Simulation summary

r²SCAN run on Co2NbSi (Cm) finished: calculated band gap = 0.00 eV
r²SCAN run on Ga2GeO5 (P-1), NSP calculation finished: calculated band gap = 2.06 eV
r2SCAN+rVV10 run on ZnGa(CN2)N (Pmc21) finished: calculated band gap = 1.97 eV
r²SCAN run on GaHf2O4 (P1) finished: calculated band gap = 0.00 eV
r²SCAN run on Fe2Al2Si3 (P1) finished: calculated band gap = 0.16 eV
HSE run on ordered Mg0.25Zn0.75S (R3m) finished: calculated band gap = 3.19 eV; vs experiment: Mg0.25Zn0.75S (alloy, P63mc): band gap = 3.95 eV (film, 300 K, optical transmission)
r2SCAN+U run on Zn4TiO5 (P2_1/c) finished: calculated band gap = 0.00 eV
HSE run on Be2SbO3F (R3) finished: calculated band gap = 5.39 eV